Calculated properties

formula; symmetry; system; experiment; theory; remark; result
Zr4Cr3N7; C2/m; -; -; PBEsol; -; volume 10.6 Å³ per atom
RhCo; R-3m; -; -; PBEsol; -; "lattice constant a 2.600 Å; lattice constant c 24.90 Å; density 11.06 g/cm³; mean distance to the nearest neighbour 2.492 Å; shortest distance from Co to its first shell of neighbours 2.416 Å; longest distance from Co to its first shell of neighbours 2.600 Å"
Ni2CuSn; R3m; +2% biaxial strain in the (0001) plane, other dimensions held; -; PBEsol; -; "density of states within about 0.2 eV of the Fermi level 0.530 states/eV per atom; energy relative to the unstrained cell 11.90 meV/atom; mean in-plane stress, positive in tension 7.166 GPa"
Pb2TiSnO6; P4/mmm; -; -; PBEsol; doubtful; electron effective mass 0.70 electron masses
K2CuNiF6; P4mm; -; -; PBE+U; -; formation energy -2.52 eV per atom
W2MoReS8; P3m1; +1.6% biaxial strain in the (11-20) plane, other dimensions held; -; optB88-vdW; -; density of states within about 0.4 eV of the Fermi level 0.257 states/eV per atom
ordered Mg0.2Hg0.2Zn0.6S; R3m; -; -; LAK; -; theoretical band gap 1.65 eV
ordered Mg0.5Zn0.5O; Pm; -; Mg0.5Zn0.5O (alloy, P63mc): band gap = 4.5 eV (film); HSE06@PBE; -; theoretical band gap 3.44 eV
ordered In0.75Ga0.25Se0.75S0.25; -; atomically thin sheet; -; r²SCAN; -; electron effective mass 0.23 electron masses
Cs2LiLaI6; Fm-3m; -; Cs2LiLaI6 (elpasolite, Fm-3m): density = 4.3 g/cm³ (approximate value, Ce-doped); r²SCAN; -; "density 4.243 g/cm³; mean distance to the nearest neighbour 3.266 Å; lattice constant a 12.24 Å; mean distance from the I site to its 2 nearest neighbours 3.061 Å"
ordered Zr0.5Ti0.5Ge; R-3m; under uniaxial strain of +0.8% in the [0001] direction; -; revTPSS; -; density of states within about 0.2 eV of the Fermi level 0.271 states/eV per atom
Mn3Ru3AsP2; P-62m; -; -; PET-OMat-S (machine-learned potential); -; volume 13.8 Å³ per atom
ordered CuIn0.5Ga0.5S2; I-4; under biaxial strain of -0.5% in the (001) plane; -; MACE-MPA-0+D3(BJ) (machine-learned potential); -; volume 19.7 Å³ per atom
IrCu2Al3; Cmmm; under biaxial strain of +1.2% in the (001) plane; -; r²SCAN; -; volume 13.2 Å³ per atom
ordered Si0.5Ge2.5N4; R-3m; -; -; HSE06@PBE; -; theoretical band gap 3.41 eV
PtCu2Al2; R3m; -; -; EAM (force field); doubtful: it relaxed to a cell whose proportions differ from the given one's by over 8%; lowest optical phonon at the zone centre (negative if imaginary) 49.41 cm⁻¹
Ga5AlP4As2; P3m1; -; -; PET-OMat-S (machine-learned potential); -; bulk modulus 63 GPa
Ru3NiGeSi3; Pm; lattice fixed to that of Pt3NiGeSi3; -; optB88-vdW; -; density of states within about 0.2 eV of the Fermi level 0.799 states/eV per atom
HfW2MoN4; P-3m1; under biaxial strain of -1.5% in the (10-10) plane; -; AM05; -; density of states within about 0.2 eV of the Fermi level 0.349 states/eV per atom
Ga3Te2Se; -; sheet; -; RPBE; doubtful; ionization energy 5.15 eV
InS; -; atomically thin sheet; -; PBEsol; -; ionization energy 6.42 eV
HfGeSi2O8; P2; lattice fixed to that of HfSnSi2O8; -; PBE; -; electron effective mass 0.46 electron masses
PbZrO3; P4mm; -; PbZrO3 (Pbam): volume = 14.25 Å³/atom (300 K, diffraction); PET-MAD-S 1.6 (machine-learned potential); -; volume 14.6 Å³ per atom
Hf2CGe; Imm2; -; -; PBEsol; -; formation energy -0.23 eV per atom
Tl3SbS3; R3m; under uniaxial strain of +0.75% in the [11-20] direction; -; PBEsol; -; volume 26.8 Å³ per atom
calcite-type ScBO3; R-3c; -; -; vdW-DF-cx; doubtful; hole mass (harmonic mean over directions) 1.696 m_e
YZr2Co13C2; P6/mmm; -; -; PBE; -; volume 12.1 Å³ per atom
ordered Ge0.125Si0.875C; Cm; -; -; r²SCAN; -; formation energy -0.27 eV per atom
TiNbSi2; Cmmm; under biaxial strain of -2.4% in the (001) plane; -; PBEsol; -; "longest distance from Si to its first shell of neighbours 2.950 Å; strain normal to the (001) plane 2.574 %"
monoclinic AlNbO4; C2/m; under biaxial strain of +3% in the (100) plane; -; PBE; -; "energy relative to the unstrained cell 19.18 meV/atom; mean in-plane stress, positive in tension 8.237 GPa"
V2OTeI2; P4mm; 4 GPa; -; r2SCAN+rVV10; -; volume 21.0 Å³ per atom
ordered ZrSe0.5Te1.5; P3m1; under biaxial strain of -0.5% in the (0001) plane; -; LDA; -; "energy relative to the unstrained cell 0.524 meV/atom; mean in-plane stress, positive in tension -0.623 GPa"